{"formula": "B2 RuZr", "sg": "Pm-3m", "xc": "CHGNet 0.3.0 (machine-learned potential)", "volume [Å³/atom]": 17.6, "lab value": "volume 17.21 Å³/atom (diffraction)"}
{"formula": "rhombohedral Al3Sc2Y2N7", "sg": "R-3m", "case": "+3.6% biaxial strain in the (0001) plane, other dimensions held", "xc": "GGA-PBE", "mean distance to the nearest neighbour [Å]": 2.260, "shortest distance from Sc to its first shell of neighbours [Å]": 2.294, "longest distance from Sc to its first shell of neighbours [Å]": 2.305}
{"formula": "rhombohedral Pb2Si3C3Sn2", "sg": "R3m", "case": "at 16 GPa", "xc": "PET-OMat-S (machine-learned potential)", "volume [Å³/atom]": 16.0}
{"formula": "trigonal ordered Cd0.25Hg0.25Zn0.5S", "sg": "P3m1", "case": "P3m1 order with 20% unlike pairs", "xc": "GGA-PBEsol", "volume [Å³/atom]": 22.0}
{"formula": "trigonal PtHfS2Se2", "sg": "P3m1", "xc": "PBE+D3(BJ)", "remark": "doubtful: the gap is so narrow that the bands may be inverted", "mean electron mass [m_e]": 0.50}
{"formula": "monoclinic ordered Zr0.25Ti0.75WSi2", "sg": "Pm", "case": "-0.75% uniaxial strain along [100]", "xc": "r²SCAN", "net moment [μB/atom]": 0.03}
{"formula": "GaAs", "xc": "LAK", "mean electron mass [m_e]": 0.06, "lab value": "electron mass 0.067 m_e (zinc blende, literature value)"}
{"formula": "orthorhombic ordered Ga0.75Al0.25N", "sg": "Pmc2_1", "case": "-1.5% uniaxial strain along [100]", "xc": "GGA-PBE", "volume [Å³/atom]": 11.4}
{"formula": "orthorhombic TiSi", "sg": "Cmmm", "xc": "AM05", "density of states within about 0.2 eV of the Fermi level [states/eV per atom]": 0.531}
{"formula": "Ni", "xc": "DFT-LDA", "elastic Debye temperature [K]": 523.6, "lab value": "Debye temperature 450 K (face-centered cubic, calorimetric, low-temperature specific heat)"}
{"formula": "cubic PtCo", "sg": "Pm-3m", "xc": "WC+SOC", "density of states within about 0.2 eV of the Fermi level [states/eV per atom]": 1.610, "mean Fermi velocity [10⁵ m/s]": 2.127, "largest spin moment on one atom [μB]": 1.914, "lab value": "PtCo (CuAuI type, P4/mmm): ordered moment 1.6 μB (for Co, ordered)"}
{"formula": "orthorhombic CoO", "sg": "Cmc2_1", "xc": "GGA-PBEsol", "net moment [μB/atom]": 0.00}
{"formula": "rhombohedral NiSe", "xc": "r²SCAN", "density of states within about 0.2 eV of the Fermi level [states/eV per atom]": 0.506}
{"formula": "monoclinic NiPt3Ge2Si2", "sg": "Pm", "case": "-4.5% biaxial strain in the (001) plane, other dimensions held", "xc": "DFT-LDA", "density of states within about 0.2 eV of the Fermi level [states/eV per atom]": 0.276}
{"formula": "trigonal ZnCd5S3Se3", "sg": "P3m1", "case": "+0.5% biaxial strain in the (0001) plane", "xc": "DFT-LDA", "volume [Å³/atom]": 24.5}
{"formula": "orthorhombic Si5C3Ge2", "sg": "Imm2", "case": "+1% uniaxial strain along [001]", "xc": "GGA-PBE", "lattice constant a [Å]": 3.162, "lattice constant b [Å]": 18.30, "lattice constant c [Å]": 4.743, "density [g/cm³]": 3.893, "mean distance to the nearest neighbour [Å]": 2.017, "shortest distance from C to its first shell of neighbours [Å]": 1.921}